Computed values

At the rVV10 level, GaB3N2P2 (Pmm2) (at 2 GPa) shows a d_max from P to its first coordination shell of 2.042 angstrom and a dilatation ΔV/V of -5.362 %.
In the lab, unstrained AlCu (C2/m) shows a volume of 14.03 Å³/atom (diffraction). At the DFT-PBE level, AlCu (P-1) (uniaxial strain ∥ [001]: +1%) shows a cell volume per atom of 14.2 Å3/atom.
At the DFT (LDA) level, Fe7Ni (Im-3m) (under biaxial strain of +1.6% in the (111) plane) shows a net magnetization of 2.19 μ_B/atom.
At the DFT (LDA) level, Sc2Ge2Te5 (P-3m1) (remark: doubtful: it includes the strain energy of another functional's geometry) shows an E_form of -0.70 eV/atom.
As measured, SnO (P4/nmm) has a formation enthalpy of -68.4 kcal/mol (single crystal, 298 K). According to rev-vdW-DF2, stannous oxide (SnO) (Cmce) (relaxed from Cmc2_1) has an E_form of -1.33 eV/atom.
According to DFT-PBEsol, rock-salt HfC (Fm-3m) (+1.5% uniaxial strain along [001]) has a cell volume per atom of 12.4 Å3/atom.
At the GFN1-xTB (tight binding) level, ordered Ta0.5Nb0.5MoS4 (Imm2) (under biaxial strain of +1% in the (010) plane) shows a calculated bandgap of 0.00 eV.
According to DFT-r2SCAN, HgZnSe2 (P3m1) has a lowest q = 0 optical phonon frequency ν_opt (minus sign if imaginary) of 30.31 1/cm.